First-principles data

HfSiO4 (space group P63mc), (10-10) face, 5.1 Å film by revTPSS => computed band-gap energy 4.86 eV; vs measured: bulk HfSiO4 (amorphous): band gap 6.0 eV
CdHfCl6 (space group R-3m) by HSE06@PBE => computed band-gap energy 5.42 eV
Sr2HfZrO6 (strontium hafnium zirconium oxide) (space group I4/m), (100) face, 5.7 Å film by r²SCAN => computed band-gap energy 4.23 eV
Pb2SSe (space group R-3m), (11-20) face, 4.2 Å film by GGA-PBE => computed band-gap energy 1.72 eV; vs measured: bulk PbS0.5Se0.5 (alloy, Fm-3m): band gap 0.33 eV (300 K)
Ga4AlAs5 (space group Imm2), (100) surface, 6.0 Å film by GGA-PBEsol => computed band-gap energy 0.19 eV; vs measured: Al0.2Ga0.8As (alloy, F-43m): band gap 1.7 eV (film, host layers of quantum well solar cell)
CrMn3O8 (space group R-3m) by PBE+D3(BJ) => computed band-gap energy 0.00 eV
ZnHgSSe (space group P3m1), (11-20) face, 8.3 Å film by HSE => computed band-gap energy 2.24 eV
Sb2Te3 (space group Pnma) by PBE+D3(BJ) => computed band-gap energy 0.29 eV; vs measured: Sb2Te3 (phase not stated): band gap 0.3 eV (thermal gap, slowly crystallized samples; zero gap also reported)
CaCO (space group I4mm) by GGA-PBEsol => computed band-gap energy 0.00 eV
ZrSiC2 (space group P63mc) by GGA-PBEsol => computed band-gap energy 0.78 eV
Ta2NbW3C5 (tantalum niobium tungsten carbide) (space group P1) by vdW-DF-cx => computed band-gap energy 0.00 eV
Be (space group P63/mmc) by SCAN => computed band-gap energy 0.00 eV; vs measured: band gap 0 eV (a metal, no gap)